| Formula | Symmetry | Case | lab value | Method | Remark | Result |
|---|---|---|---|---|---|---|
| AuCuAl4 | I422 | (100) surface, 12.3 Å film | - | GGA-PBE | doubtful: it includes the strain energy of another functional's geometry | surface energy σ 1.15 J/m² |
| InN | - | Hg dopant on an In site, sublattice concentration 1/18 | - | r²SCAN | doubtful: the moment doesn't fit the electron count, so bands are partly filled on this k-mesh | cell spin magnetic moment 0.859 Bohr magnetons; maximum atom-resolved spin moment 0.143 Bohr magnetons |
| (001)-oriented HfGa2-type TiAl2 surface | - | 12.1 Å thick film | - | GGA-PBE | - | density of states within about 0.2 eV of the Fermi energy 0.472 states/eV per atom |
| (110)-oriented B2 RuAl surface | - | 6.3 Å thick film | - | GGA-PBE | - | density of states within about 0.2 eV of the Fermi energy 0.908 states/eV per atom |
| PdNiIn3 | P3m1 | - | - | PET-OMat-S (machine-learned potential) | - | arithmetic mean of the Voigt and Reuss shear moduli 38.36 GPa; Young's modulus (Voigt–Reuss–Hill average) 100.6 GPa; second-order elastic constant C11 127.9 GPa; second-order elastic constant C12 66.51 GPa; second-order elastic constant C13 60.16 GPa; second-order elastic constant C33 174.3 GPa |
| TiMo6 | C2/m | (110) surface, 8.6 Å film | - | r²SCAN | - | work function 4.26 eV |
| MgZn2O3 | R3 | neutral Mg vacancy (site 1 of 2), 24-atom cell, from the pure elements | - | DFT-LDA | doubtful: it includes the strain energy of another functional's geometry | defect formation energy 8.70 eV |
| Cu3Au-type Ni3Mn | - | Ga dopant on a Mn site, sublattice concentration 1/8 | - | GGA-PBEsol | - | energy of substitution -0.97 eV |
| TaSn3Se8 | C2/m | - | - | r2SCAN+rVV10 | doubtful: it includes the strain energy of another functional's geometry | formation enthalpy -0.54 eV per atom |
| SnGe | Pmma | neutral Sn-site vacancy, Ge-rich environment, 32 atoms per supercell | - | MS2 | doubtful: it includes the strain energy of another functional's geometry | defect formation energy 1.90 eV |
| sulvanite-type Cu3TaS4 | P-43m | Sb substituting for S, 1 in 16 | - | GGA-PBE | - | energy of substitution 2.31 eV |
| (11-20)-oriented CuPt-ordered Ga2PAs surface | R3m | 3.9 Å thick film | - | HSE06@PBE | - | valence band maximum below the vacuum level 5.78 eV |
| MgInAlO4 | R3m | (11-20) surface, 8.3 Å film | - | PBE+D3(BJ) | doubtful: it includes the strain energy of another functional's geometry | surface energy σ 1.57 J/m² |
| (110)-oriented Ti4CN3 surface | P4/mmm | 10.6 Å thick film | - | WC | doubtful: it includes the strain energy of another functional's geometry | surface energy σ 1.66 J/m² |
| (100)-oriented LaBC surface | I4mm | 8.0 Å thick film | - | LDA+SOC | - | valence band maximum below the vacuum level 2.18 eV |
| TaW | P2/m | Nb dopant on a Ta site (next to 2 Ta and 6 W), sublattice concentration 1/16 | - | GGA-PBEsol | - | density of states within about 0.4 eV of the Fermi energy 0.725 states/eV per atom |
| LuNi2B2C | I4/mmm | (100) surface, 5.2 Å film | - | r²SCAN | - | work function 4.25 eV |
| In4O3Te3 | P1 | neutral O vacancy (site 3 of 3), 30-atom cell | - | r²SCAN | doubtful: the cell's symmetry or starting geometry may have kept it from a lower structure | average displacement of first-nearest-neighbor atoms away from the defect site 0.233 Å; maximum change in position of a host atom 0.779 Å |
| (10-10)-oriented wurtzite MgTe surface | P6_3mc | 4.0 Å thick film | - | WC | - | valence band maximum below the vacuum level 5.85 eV |
| TiMoN2 | P-3m1 | (10-10) surface, 7.4 Å film | - | GGA-PBEsol | - | surface energy σ 2.31 J/m² |
| (0001)-oriented quartz-type GeO2 surface | - | 11.3 Å thick film | bulk GeO2 (hexagonal, quartz type, P3121): band gap 6.6 eV | r²SCAN | - | calculated Eg (direct) 3.760 eV |
| SiO2 | C2 | neutral O-site vacancy (site 1 of 5), O-rich environment, 24 atoms per supercell | - | GGA-PBE | doubtful: it includes the strain energy of another functional's geometry | defect formation energy 5.21 eV |
| WMoSe2Te2 | P-6m2 | - | - | rev-vdW-DF2 | - | unit-cell edge length a 3.413 Å; c-axis lattice parameter 13.61 Å |
| KCo2In9 | P6/mmm | - | volume 23.63 Å³/atom (293 K, diffraction) | GGA-PBEsol | - | cell volume per atom 22.9 Å³/atom |